Task: estimate the HSE06 result for K2Mg2Si2O7 [P-31m].
Answer: wavenumber of the lowest-lying optical phonon at the Brillouin zone centre (negative if imaginary) 128.0 1/cm

Task: estimate the vdW-DF2 result for Na2MgSiSe4 [I-42m].
Answer: V/N 26 Å³ per atom

Task: estimate the LDA result for ordered SnPbSTe0.5Se0.5 [Pm] (+2.4% [100] uniaxial strain).
Answer: V/N 27 Å³ per atom

Q: What does r2SCANh give for ordered Sr2Mg0.5Cd0.5PAs [Pm]?
A: The V/N is 28 Å³ per atom.

Task: estimate the MS-PBEl result for GaAl2N3 [P3m1] (under biaxial strain of +2% in the (0001) plane).
Answer: elastic strain energy 10.21 meV per atom and average in-plane normal stress (+ tensile, − compressive) 8.346 GPa

Q: What does LDA give for ordered ScTe0.5S0.5 [P6_3/mmc]?
A: The electronic density of states near the Fermi level (within about 0.2 eV) is 0.303 states/eV per atom.

Task: estimate the vdW-DF2 result for ordered Ge0.25Si0.75O2 [Cmmm].
Answer: theoretical smallest valence-to-conduction band gap at the same k-point 2.951 eV

Q: What does r²SCAN give for Zn3CoN [P4/mmm] (+1% [001] uniaxial strain)?
A: The average strain perpendicular to the loading direction is -0.334 %.

Q: What does LDA give for SrIr5 [P6/mmm]?
A: The electronic density of states near the Fermi level (within about 0.2 eV) is 1.372 states/eV per atom.

Q: What does MS-PBEl give for NbRh3Al2 [P4/mmm]?
A: The electronic density of states near the Fermi level (within about 0.2 eV) is 0.322 states/eV per atom.

Q: What does PET-OMat-S (machine-learned potential) give for La2Cu2GeSn [P-6m2]?
A: The V/N is 24 Å³ per atom.

Q: What does PET-OMat-S+D3(BJ) (machine-learned potential) give for Mg4NbBiN6 [Cm]?
A: The Hill-averaged shear modulus G_H is 51.79 GPa, the polycrystalline Young's modulus (Hill) is 135.1 GPa, the polycrystalline Poisson's ratio ν (Hill average) is 0.305, the polycrystalline longitudinal sound velocity is 6.175 km s⁻¹, the speed of sound (shear waves, polycrystal) is 3.273 km s⁻¹ and the Debye temperature from elastic constants is 453.7 K.

Task: estimate the r²SCAN result for Sr2CuAgP2 [P-6m2] (remark: doubtful: the gap is so narrow that the bands may be inverted).
Answer: CBM effective mass 0.69 m₀

Q: What does DD-RSH-CAM give for Rb2PtTe2 [Immm]?
A: The theoretical bandgap energy is 2.0 eV.

Task: estimate the PBEsol result for Li2ZnSc2Se4S [Cm].
Answer: static relative permittivity 9

Task: estimate the r²SCAN result for MgCu2SiO3Se [Cm] (remark: without LO-TO splitting).
Answer: highest phonon wavenumber at q = 0 (without LO–TO splitting) 920 1/cm

Q: What does r²SCAN give for copper aluminum sulfide [R-3m]?
A: The theoretical bandgap energy is 1.8 eV.
In the lab, CuAlS2 (I-42d) shows a band gap of 3.35 eV.

Task: estimate the PBEsol result for anti-ThCr2Si2-type Gd2BiO2 (under biaxial strain of +1% in the (001) plane).
Answer: V/N 20 Å³ per atom

Task: estimate the PBEsol result for Ti4IrCu3 [P4mm] (remark: without LO-TO splitting).
Answer: highest phonon wavenumber at q = 0 (without LO–TO splitting) 306 1/cm

Q: What does HISS give for AgGaSTe [I212121]?
A: The theoretical bandgap energy is 2.0 eV.

Task: estimate the GFN1-xTB (tight binding) result for In2Al2NAs3 [P-4m2] (remark: without LO-TO splitting).
Answer: highest phonon wavenumber at q = 0 (without LO–TO splitting) 421 1/cm

Task: estimate the r²SCAN result for CaAl2Se4 [Cccm].
Answer: theoretical smallest valence-to-conduction band gap at the same k-point 3.675 eV

Q: What does PBEsol give for silicon dioxide [P2_1]?
A: The wavenumber of the lowest-lying optical phonon at the Brillouin zone centre (negative if imaginary) is 37.43 1/cm, the relative permittivity ε_r (electronic contribution, averaged over directions) is 2.226 and the zero-frequency electronic refractive index (directional average) is 1.492.
As measured, SiO2 (quartz, P3121) has a refractive index of 1.553 (at 589.3 nm, 293 K). As measured, SiO2 (α-quartz, P3121) has an electronic permittivity of 2.4.

Q: What does sX-LDA give for beta-tellurium trioxide (pressure: 2 GPa)?
A: The theoretical bandgap energy is 2.9 eV.
Measurements on TeO3 (VF3-type rhombohedral (phase I, beta-TeO3), R-3c) at ambient pressure find a band gap of 3.25 eV (powder).